Calculated properties

Task: estimate the DFT-PBEsol result for GaPd2Y (P63/mmc, #194).
Answer: computed band gap 0.00 eV

Task: estimate the DFT-HSE06 result for Cu2Nb8O21 (C2/m, #12).
Answer: computed band gap 2.28 eV
As measured, it has a band gap of 1.65 eV (powder, UV-vis diffuse reflectance).

Task: estimate the DFT-r2SCAN result for AlAsO6Sr2 (Fm-3m, #225).
Answer: computed band gap 2.14 eV

Q: What does DFT-HSE06 give for ordered Sn0.75Ge0.25S2 (P2/m, #10)?
A: The computed band gap is 2.06 eV.

Q: What does DFT-HSE06 give for NOPa (Pnma, #62)?
A: The computed band gap is 3.17 eV.

Q: What does DFT-HSE06 give for Ba7Cu8IrO48Si16 (P1, #1)?
A: The computed band gap is 2.32 eV.

Q: What does DFT-HSE06 give for GdCuHg7Cd3Te4Se8 (P1)?
A: The computed band gap is 0.73 eV.

Q: What does DFT-HSE06 give for Hg4InRb8Sn2Te16V (P-42m, #111)?
A: The computed band gap is 1.26 eV.

Q: What does r2SCAN+rVV10 give for Na6S5Se (P-62m, #189)?
A: The computed band gap is 1.40 eV.

Q: What does DFT-HSE06 give for Br8Cu2Zn3 (P-4, #81)?
A: The computed band gap is 3.21 eV.

Q: What does DFT-HSE06 give for KSSeTa (P63mc, #186)?
A: The computed band gap is 1.21 eV.

Q: What does DFT-HSE06 give for N4OTi8 (P-4m2, #115)?
A: The computed band gap is 0.00 eV.